DFT results

We ran r2SCAN on fluorite-type PtSn₂ (Fm-3m, No. 225) and found that its unit cell dimension a is 6.492 angstrom, its density ρ is 10.50 g/cm^3, its ⟨d_NN⟩ is 2.811 angstrom and its average distance between Sn and its 4 nearest neighbours is 2.811 angstrom. Experimentally, it has a = 6.433 Å. When Mo₂O₈Zr (C2/c, No. 15) is calculated with r2SCAN, the unit cell dimension a is 11.48 angstrom, the cell length b is 7.919 angstrom, the c is 7.481 angstrom, the density ρ is 4.749 g/cm^3, the ⟨d_NN⟩ is 1.828 angstrom and the ∠(a, c) of the conventional cell is 122.3 deg. In the lab, it shows a = 11.424, b = 7.93, c = 7.461 Å (single crystal, 293 K, single-crystal X-ray diffraction, on the paper's own axes) and a density of 4.771 g/cm³ (monoclinic, powder, X-ray density, X-ray diffraction). We ran r2SCAN on Rb2TeCl4I2 (I4/mmm) (at 4.5 GPa) and found that its unit cell dimension a is 7.161 angstrom, its c is 10.38 angstrom, its density ρ is 4.331 g/cm^3, its ⟨d_NN⟩ is 2.832 angstrom and its average of the 12 shortest interatomic distances from the Rb site is 3.614 angstrom. We ran r2SCAN on Ga3AlN4 (I-42m) and found that its unit cell dimension a is 4.472 angstrom, its c is 8.936 angstrom, its density ρ is 5.430 g/cm^3, its ⟨d_NN⟩ is 1.912 angstrom, its shortest N–neighbor distance in the first coordination shell is 1.887 angstrom and its maximum distance from N to its first-shell neighbors is 1.956 angstrom.